Calculated properties

[PET-OMat-S+D3(BJ) (machine-learned potential)] InGaBP3 (space group P3m1), uniaxial strain ε = -3% along [0001]: mean atomic volume = 18.5 Å³ per atom
[r²SCAN] TaNi2Al (space group Immm): mean atomic volume = 13.1 Å³ per atom
[r²SCAN] Sc2S2Te (space group Immm), +3% biaxial strain in the (100) plane: mean atomic volume = 26.3 Å³ per atom
[optB88-vdW] rock-salt ZnO (space group Fm-3m): mean atomic volume = 10.0 Å³ per atom [expt.: ZnO (P63mc): volume 11.90 Å³/atom (293 K, diffraction)]